Calculated properties

- Nb2WSi2 in P4/mbm, (201) surface: r²SCAN work function 4.61 eV
- SSb₂Se₂ in R-3m: r²SCAN density 5.29 g/cm³, energy above competing phases 31 meV/atom, cohesive energy 2.88 eV/atom
- bismuth antimonate in P-1: r²SCAN volume 13.4 Å³/atom; vs experiment: BiSbO4 (C2/c): volume = 12.86 Å³/atom (293 K, diffraction)
- Hf2CuSi4 in Cmcm, (041) surface: r²SCAN surface energy 1.78 J/m2
- wurtzite-derived N₃PZn₂: r2SCAN's bands fitted to HSE06's (with spin-orbit coupling) band gap of the bands used, in HSE06 with spin-orbit coupling 4.17 eV
- CaIn₅O₈ in F-43m: r²SCAN formation energy -1.96 eV/atom
- F₂Ge₂Ho₃LiO₈ in C2/c: r²SCAN lattice thermal conductivity along a at 300 K by the Boltzmann equation in r2SCAN 2.64 W/(m K), lattice thermal conductivity along b at 300 K by the Boltzmann equation in r2SCAN 2.71 W/(m K), lattice thermal conductivity along c at 300 K by the Boltzmann equation in r2SCAN 2.84 W/(m K), free path beyond which half of the heat is carried at 300 K by the Boltzmann equation in r2SCAN 38.9 nm, mean lattice thermal conductivity with one isotope of each element at 300 K by the Boltzmann equation in r2SCAN 2.73 W/(m K), share of the heat-carrying phonons' scattering that is by four-phonon collisions at 300 K by the Boltzmann equation in r2SCAN 7.4 %
- Ga₂O₇Sb₂Sr in R32: r²SCAN shear modulus 17 GPa, Young's modulus 46 GPa
- Au₄CaCd₂ in I4/mmm: r²SCAN bulk modulus 95 GPa
- BiIn₃S₆ in P2₁/m: HSE volume 27.6 Å³/atom
- GaN₄PZn₂ in I-4: HSE lattice thermal conductivity in its best direction at 300 K by the Boltzmann equation in HSE06 43.92 W/(m K), rise in the lattice thermal conductivity in HSE06 at 300 K with one isotope of each element 6.7 %
- zinc-blende ZnS in F-43m: r2SCAN+rVV10 volume 19.4 Å³/atom; vs experiment: volume = 19.09 Å³/atom (diffraction)
- BaGe7P12 in R-3, (10-11) surface: r2SCAN+rVV10 surface energy 0.74 J/m2
- AlSbTeZn in R3m: HSE06, on the structure from r2SCAN+rVV10, of the electrons alone, at long wavelengths birefringence in HSE06 0.017, refractive index in HSE06 2.940
- Rb2KFeF6 in Fm-3m: r2SCAN+U (remark: the magnetic order is undecided) largest atomic moment 4.09 μB, magnetisation 0.33 T, lead of parallel spins over the best other order 0.0 meV per magnetic atom
- C₅Ti₈ in R-3m: GGA-PBEsol volume 12.1 Å³/atom